{"compound": "Cl6 Ra1 Sn1", "space_group": "R-3", "method": "PBEsol", "directional harmonic mean hole mass ⟨1/mh*⟩⁻¹ [m_e]": 1.821, "modulus of rigidity (Hill average) [GPa]": 11.35, "aggregate Young's modulus Y (VRH) [GPa]": 29.03, "C11 [GPa]": 27.65, "C12 [GPa]": 12.10, "C13 [GPa]": 17.03}
{"compound": "Ca3 O8 Zn5", "space_group": "P3m1", "method": "rigid-ion Morse (force field)", "remark": "without LO-TO splitting", "highest Γ-point phonon frequency [cm-1]": 702}
{"compound": "InAlPAs", "space_group": "P3m1", "method": "PBE0", "calculated band-gap energy [eV]": 2.38}
{"compound": "Si2 Sn1", "space_group": "I-4m2", "method": "r2SCAN", "remark": "without LO-TO splitting", "highest Γ-point phonon frequency [cm-1]": 444}
{"compound": "Al2 As1 Ga1 P2", "space_group": "I-4m2", "method": "HSE06", "calculated smallest direct gap [eV]": 2.520}
{"compound": "Sr2Fe2OSe2F2", "space_group": "I4/mmm", "method": "MACE-MPA-0 (machine-learned potential)", "remark": "without LO-TO splitting", "highest Γ-point phonon frequency [cm-1]": 403}
{"compound": "Ga2AsSb", "space_group": "Pmm2", "method": "PBEsol", "average volume per atom [Å^3/atom]": 25.5}
{"compound": "Mg2 Pb3 S3 Se2", "space_group": "R-3m", "system": "biaxially strained by -1% in the (10-10) plane", "method": "MACE-MPA-0 (machine-learned potential)", "remark": "without LO-TO splitting", "highest Γ-point phonon frequency [cm-1]": 288}
{"compound": "At3 Ca1 Na1", "space_group": "P6_3/mmc", "system": "at 2 gigapascals", "method": "PBEsol", "remark": "without LO-TO splitting", "highest Γ-point phonon frequency [cm-1]": 265}
{"compound": "Ni2 Pd1 Zn3", "space_group": "P4/mmm", "method": "PBEsol", "average volume per atom [Å^3/atom]": 12.2}
{"compound": "F5 K1 Zr1", "space_group": "Immm", "system": "biaxially strained by -0.5% in the (001) plane", "measured": "unstrained F5 K1 Zr1 (P-1): volume = 13.64 Å³/atom (293 K, diffraction)", "method": "LDA", "average volume per atom [Å^3/atom]": 18.4}
{"compound": "Al1 Nb2 V3", "space_group": "R-3m", "method": "HISS", "electronic density of states near the Fermi level (within about 0.4 eV) [states/eV per atom]": 0.766}
{"compound": "Pt4 Ta1 V3", "space_group": "I4/mmm", "method": "RPA@r²SCAN", "formation energy per atom [eV atom⁻¹]": -0.63}
{"compound": "Ba2SrWO6", "space_group": "C2/m", "method": "HSE06", "calculated smallest direct gap [eV]": 4.500}
{"compound": "Cs1 F3 Ta1", "space_group": "Pm-3m", "method": "GAM", "average volume per atom [Å^3/atom]": 17.8}
{"compound": "Gd4 P3 Sb1", "space_group": "Cmmm", "method": "r2SCAN", "K0 [GPa]": 78}